{"compound": "Ta3ZrC4", "space_group": "Pmmm", "method": "optB88-vdW", "remark": "doubtful: the k-mesh, or the interpolation on it, may be too coarse", "DOS(EF) [states/eV per atom]": 0.355}
{"compound": "La2NiGaSb4", "space_group": "P-4m2", "method": "PET-OMat-S (machine-learned potential)", "formation energy [eV atom⁻¹]": -0.65}
{"compound": "NbTaRb2O6", "space_group": "P4/mmm", "method": "LDA", "V/N [Å³/atom]": 12.7}
{"compound": "GaSc2Y2N5", "space_group": "R3m", "method": "LDA", "computed direct gap Eg,dir [eV]": 1.036}
{"compound": "ScBiO3", "space_group": "P63/mmc", "method": "GW (G₀W₀@PBE)", "computed direct gap Eg,dir [eV]": 2.970}
{"compound": "Al13Co4Si4", "space_group": "F-43m", "method": "PBE", "V/N [Å³/atom]": 14.8}
{"compound": "NiCo5", "space_group": "P2/m", "method": "WC", "net spin moment [μB per atom]": 1.46}
{"compound": "SiSbCl", "space_group": "Ima2", "system": "pressurized to 1 GPa", "method": "PBE+D3(BJ)", "V/N [Å³/atom]": 24.2}
{"compound": "low cristobalite (silica)", "measured": "SiO2 (amorphous): electron mass 0.5 m_e (film, tunnelling effective mass, thermally grown thin oxide, Fowler-Nordheim tunnelling)", "method": "PBEsol+D3(BJ)", "effective mass of electrons [m_e]": 0.54}
{"compound": "CuPtCoMn", "space_group": "Pmmm", "method": "MACE-MPA-0 (machine-learned potential)", "bulk modulus [GPa]": 179}
{"compound": "Pb5C3Ge2", "space_group": "I-4m2", "system": "pressurized to 3 GPa", "method": "PBE", "density of states within about 0.2 eV of the Fermi energy [states/eV per atom]": 0.321}
{"compound": "ZrSi3O8", "space_group": "R3m", "system": "pressurized to 0.5 GPa", "method": "PBE", "unit-cell parameter a [angstrom]": 5.459, "c-axis length [angstrom]": 28.08, "density [g/cm3]": 2.086, "mean nearest-neighbor separation [angstrom]": 1.646, "shortest center-to-vertex distance in the Si coordination polyhedron [angstrom]": 1.606, "d_max from Si to its first coordination shell [angstrom]": 1.653}
{"compound": "Ni6PtMn", "space_group": "P4/mmm", "method": "PBE", "net spin moment [μB per atom]": 0.89}
{"compound": "PdNiGeSi", "space_group": "P4mm", "system": "+1.6% biaxial strain in the (100) plane", "method": "RPBE", "density of states within about 0.2 eV of the Fermi energy [states/eV per atom]": 0.302}
{"compound": "PbGe", "space_group": "P63mc", "system": "under biaxial strain of -0.75% in the (11-20) plane", "method": "LDA", "density of states within about 0.2 eV of the Fermi energy [states/eV per atom]": 0.103, "ΔE vs. the undeformed cell [meV atom⁻¹]": 1.006, "average in-plane normal stress (+ tensile, − compressive) [GPa]": -0.760}
{"compound": "BiTaO4", "space_group": "Cmmm", "measured": "BiTaO4 (Pnna): volume 13.72 Å³/atom (diffraction)", "method": "PBE", "V/N [Å³/atom]": 14.5}
{"compound": "Cu2ZnSnSe4", "space_group": "I-42m", "measured": "volume 22.93 Å³/atom (diffraction)", "method": "PBEsol", "V/N [Å³/atom]": 23.4}
{"compound": "ReMoS4", "space_group": "R3m", "method": "vdW-DF-cx", "V/N [Å³/atom]": 17.3}
{"compound": "Sn2GeSiO8", "space_group": "Cmmm", "system": "under biaxial strain of -1% in the (010) plane", "method": "PBEsol", "unit-cell parameter a [angstrom]": 6.299, "lattice parameter b [angstrom]": 6.507, "c-axis length [angstrom]": 5.961, "density [g/cm3]": 6.336, "mean nearest-neighbor separation [angstrom]": 1.849, "shortest center-to-vertex distance in the O coordination polyhedron [angstrom]": 1.767}
{"compound": "rhombohedral Bi2Se3", "space_group": "R-3m", "system": "-1% biaxial strain in the (0001) plane", "measured": "unstrained Bi2Se3 (R-3m): volume 28.38 Å³/atom (diffraction)", "method": "optB88-vdW", "V/N [Å³/atom]": 30.1}
{"compound": "Sr2KAsI2", "space_group": "P-6m2", "system": "lattice parameters set to RbSr2AsI2 values", "method": "HSE06@PBE", "computed direct gap Eg,dir [eV]": 1.577}
{"compound": "1T-PtSe2", "space_group": "P-3m1", "system": "at 2 GPa", "measured": "PtSe2 (P-3m1) at ambient pressure: volume 20.18 Å³/atom (diffraction)", "method": "rev-vdW-DF2", "V/N [Å³/atom]": 20.1}
{"compound": "Ga2AlAs3", "space_group": "P3m1", "system": "-2.25% biaxial strain in the (0001) plane", "method": "PBEsol", "reciprocal of the direction-averaged inverse hole effective mass [m_e]": 0.136, "ΔE vs. the undeformed cell [meV atom⁻¹]": 12.49, "average in-plane normal stress (+ tensile, − compressive) [GPa]": -3.933}
{"compound": "NaAgTa2O6", "space_group": "R3", "method": "PBEsol", "remark": "without LO-TO splitting", "highest optical phonon frequency at Γ [cm-1]": 925}